Q: What does r2SCAN+rVV10 give for CdGeP<sub>2</sub>S<sub>6</sub> in Pc?
A: The volume is 21 Å³ per atom.

Task: estimate the r2SCAN+rVV10 result for Na<sub>2</sub>Pt<sub>3</sub>Se<sub>4</sub> in Fmmm.
Answer: volume 23 Å³ per atom

Q: What does r2SCAN+rVV10 give for ErCoSi2 in Cmcm?
A: The volume is 16 Å³ per atom.

Q: What does r2SCAN give for SrPb2F6 in P-3m1?
A: The volume is 17 Å³ per atom.

Q: What does r2SCAN give for Heusler Ru<sub>2</sub>TaGa in Fm-3m?
A: The volume is 15 Å³ per atom.

Q: What does r2SCAN+rVV10 give for InSn<sub>2</sub>Cl<sub>5</sub> in Aea2?
A: The volume is 30 Å³ per atom.

Q: What does r2SCAN+rVV10 give for NaRuBr<sub>3</sub> in R-3?
A: The volume is 24 Å³ per atom.

Q: What does r2SCAN give for Ba2Pd in R-3m?
A: The volume is 46 Å³ per atom.

Q: What does r2SCAN give for Mg3Pt3Ge2Sb in Imm2?
A: The volume is 19 Å³ per atom.

In experiments on Te6O11Cl2 (P21/m), the volume is 16.12 Å³/atom (diffraction).
Task: estimate the r2SCAN+rVV10 result for Te<sub>6</sub>O<sub>11</sub>Cl<sub>2</sub> in Cmcm.
Answer: volume 16 Å³ per atom

In experiments on MgAgSb (I-4c2), the volume is 22.27 Å³/atom (diffraction).
Q: What does r2SCAN give for MgAgSb (magnesium silver antimonide) in F-43m?
A: The volume is 25 Å³ per atom.

Task: estimate the rev-vdW-DF2 result for Rb<sub>3</sub>BrF in P3m1.
Answer: volume 40 Å³ per atom

Task: estimate the r2SCAN result for Mg<sub>3</sub>Pt<sub>2</sub>Be<sub>3</sub> in R-3m.
Answer: volume 14 Å³ per atom

Task: estimate the HSE06+D3 result for CaAl<sub>2</sub>Se<sub>4</sub> in R-3m.
Answer: volume 25 Å³ per atom

Q: What does r2SCAN+rVV10 give for PdHg<sub>2</sub> in P4/mmm?
A: The volume is 22 Å³ per atom.

Q: What does r2SCAN+rVV10 give for Na<sub>3</sub>LuI<sub>6</sub> in C2?
A: The volume is 37 Å³ per atom.

Task: estimate the PBE result for W4Al in I4/m.
Answer: volume 16 Å³ per atom

Task: estimate the r2SCAN result for VMnCo<sub>3</sub>Sn in C2/m.
Answer: volume 13 Å³ per atom

Q: What does r2SCAN+rVV10 give for TlPbTeI in Cmc2<sub>1</sub>?
A: The volume is 36 Å³ per atom.

Task: estimate the r2SCAN+rVV10 result for SnAs (tin arsenide) in Pm-3m.
Answer: volume 22 Å³ per atom

In the lab, CuTe (Pmmn) shows a volume of 21.37 Å³/atom (diffraction).
Q: What does r2SCAN+rVV10 give for CuTe (copper monotelluride) in P6<sub>3</sub>/mmc?
A: The volume is 20 Å³ per atom.

Task: estimate the HSE06 result for ThAg<sub>2</sub>As<sub>2</sub> in R-3m.
Answer: volume 22 Å³ per atom

Task: estimate the r2SCAN result for RhPdBe2 in Fm-3m.
Answer: volume 11 Å³ per atom

Q: What does r2SCAN+rVV10 give for Sr<sub>2</sub>ICl<sub>3</sub> in Pn-3m?
A: The volume is 32 Å³ per atom.